First-principles data

| Formula | Symmetry | System | Theory | Result | measured |
|---|---|---|---|---|---|
| Cs2AgBiBr6 | Fm-3m | +1% biaxial strain in the (111) plane | DFT (PBEsol) | computed minimum direct band gap 2.186 eV | Cs2AgBiBr6 (Fm-3m): smallest direct gap 2.5 eV (film, optical absorption) |
| triclinic ordered PtS1.5Te0.5 | P-1, no. 2 | at 1 GPa | DFT (PBEsol) | atomic volume 19 Å^3/atom | - |
| PtCo2CuRuAl5 | Cm | +3% uniaxial strain along [010] | SevenNet-l3i5 (machine-learned potential) | E_strain 5.759 meV/atom; uniaxial stress (tension positive) 4.406 GPa | - |
| rhombohedral ordered Mg0.25Cd0.25Zn0.5S | R3m, no. 160 | +1.5% biaxial strain in the (0001) plane | DFT (PBEsol) | hole effective mass (harmonic mean over directions) 0.489 m_e; E_strain 3.151 meV/atom; mean in-plane normal stress in the tension-positive convention 1.675 GPa | - |